DFT results

| formula | symmetry | system | observed | method | remark | result |
|---|---|---|---|---|---|---|
| intermetallic La₂YNi(100) slab | Pnma | 10.4 Å thick | - | HISS | doubtful: it includes the strain energy of another functional's geometry | surface energy 1.05 J/m² |
| orthorhombic TiNiSi | Pnma | neutral Ni-on-Ti antisite, 24-atom cell | - | r2SCAN+rVV10 | - | density of states within about 0.4 eV of the Fermi level 0.615 states/eV per atom |
| PtNi3 | Cmmm | neutral Ni vacancy (site 2 of 3), 32-atom cell | - | DFT (r2SCAN) | - | density of states within about 0.4 eV of the Fermi level 1.099 states/eV per atom; spin polarisation near the Fermi level -71.63 %; net spin moment of the cell 21.65 μB; largest spin moment on one atom 0.904 μB |
| intermetallic IrCoCu₂Al₆ | P3m1 | gold dopant on an iridium site, 1/4 substitution | - | r2SCAN+rVV10 | - | density of states within about 0.4 eV of the Fermi level 0.231 states/eV per atom |
| InGa₅AsSb₅ | P3m1 | - | - | hybrid DFT (HSE06) | - | calculated gap between filled and empty levels 0.038 eV |
| Hf₅N₂ (hafnium nitride) | P1̄ | bismuth dopant on a hafnium site (site 3 of 3), 1/20 substitution | - | DFT (r2SCAN) | - | substitution energy 3.71 eV |
| Cs2PtH4 | P42/mnm | - | - | vdW-DF3-opt1 | doubtful: it includes the strain energy of another functional's geometry | formation energy -0.46 eV per atom |
| intermetallic AuCu₈ | - | (101) film, approx. thickness: 10 Å, orientation: {311} (parent cubic basis) | - | hybrid DFT (HSE06) | - | density of states within about 0.2 eV of the Fermi level 0.252 states/eV per atom |
| Cd₂ZnSe₃ (cadmium zinc selenide) | Imm2 | - | Cd2ZnSe3 (alloy, P63mc): band gap = 1.99 eV (295 K, photoluminescence) | hybrid DFT (HSE06) | - | calculated band gap 1.65 eV |
| intermetallic TiNbWAl(110) slab | F4̄3m | 11.2 Å thick | - | hybrid DFT (HSE06) | - | work function 4.66 eV |
| intermetallic Mn₅Ni(101̄0) slab | P6̄2m | 3.7 Å thick | - | DFT (r2SCAN) | - | density of states within about 0.2 eV of the Fermi level 1.502 states/eV per atom |
| La₂ScGe₂ (lanthanum scandium germanide) | P4/mbm | neutral native lanthanum interstitial, simulation box of 30 atoms | - | hybrid DFT (HSE06) | - | density of states within about 0.4 eV of the Fermi level 0.622 states/eV per atom |
| CdGaNO | Pca2₁ | lead dopant on a gallium site, 1/8 substitution | - | DFT (r2SCAN) | - | lattice constant a 5.877 Å; lattice constant b 6.973 Å; lattice constant c 5.433 Å; mean distance from the doped site to its 4 nearest neighbours 2.168 Å; change in volume per atom 3.700 % |
| intermetallic Hf₂IrAl₃ | R3̄m | neutral hafnium vacancy defect, simulation box of 24 atoms | - | DFT (LDA) | - | density of states within about 0.4 eV of the Fermi level 0.651 states/eV per atom |
| Sr₄Po₃S | Pm3̄m | - | - | hybrid DFT (HSE06) | - | formation energy -1.77 eV per atom |
| intermetallic ZnIr₂Sn₂ | P3̄m1 | - | - | PET-MAD-S 1.6 (machine-learned potential) | without LO-TO splitting | highest zone-center phonon frequency 195 cm⁻¹ |
| YPo | Fm-3m | (10-10) surface, 3.8 Å film | - | DFT (r2SCAN) | - | work function 3.77 eV |
| Bi₃TeS₃ | Cm | - | - | N12 | doubtful: it includes the strain energy of another functional's geometry | energy of mixing from Bi3Te4 and Bi3S4 in the R-3m structure -4.595 meV/atom |
| intermetallic Ir₅Rh₄(001) slab | I4/mmm | 5.7 Å thick | - | r2SCAN+SOC | - | calculated band gap 0.00 eV |
| intermetallic Ta₄TiWMo₁₀ | Cmmm | - | - | EAM (force field) | - | transverse speed of sound in a polycrystal 2.883 km/s; elastic Debye temperature 379.1 K |
| intermetallic Sc₃Co₂In₄ | P6̄ | iron dopant on a cobalt site (6-fold site), 1/6 substitution | - | DFT (r2SCAN) | - | substitution energy 0.63 eV |
| TaPt2 | - | (001) film, about 8 Å thick ({11-20} on the underlying hexagonal axes), with Nb for the outermost Ta | - | optB88-vdW | - | work function 4.40 eV |
| NaMnCl3 | R-3 | - | formation enthalpy = -214.5 kcal/mol (298 K, solution calorimetry) | DFT (LDA) | - | formation energy -1.41 eV per atom |
| OsOF₃ | Cmcm | sheet, 2 layers thick | - | DFT (LDA) | doubtful | density of states within about 0.2 eV of the Fermi level 0.151 states/eV per atom |
| ZrTiSi₂O₈ | I4̄ | - | - | HSEsol | - | calculated band gap 4.05 eV |
| Si₂CGe(110) slab | Fmm2 | 6.5 Å thick | - | PET-OMat-S (machine-learned potential) | - | surface energy 1.07 J/m² |
| HfTaSn2S8 | C2/m | Ge substituting for Sn, 1 in 4 | - | r2SCAN+D3(BJ) | - | density of states within about 0.4 eV of the Fermi level 0.223 states/eV per atom |
| intermetallic IrCuZn₆ | Pmm2 | neutral zinc vacancy defect (site 2 of 4), 32-atom supercell, elemental reference states | - | hybrid DFT (HSE06) | doubtful: it includes the strain energy of another functional's geometry | formation energy 0.73 eV |
| intermetallic VRu₃ | Cmcm | - | - | PET-OMAD-S (machine-learned potential) | - | volume 13.2 Å³ per atom |
| Hf5C4N | Immm | (010) surface, 9.2 Å film | - | optPBE-vdW | - | calculated band gap 0.00 eV |
| intermetallic RuCo₂Ni₂Al₅(112̄0) slab | Cm | 6.1 Å thick | - | DFT (PBEsol) | - | density of states within about 0.2 eV of the Fermi level 0.666 states/eV per atom; largest spin moment on one atom 0.000 μB |
| NiBi₂F₈ (nickel bismuth fluoride) | - | sheet | - | LDA+U | - | calculated widest gap near the Fermi level 3.697 eV; calculated gap between filled and empty levels 3.697 eV |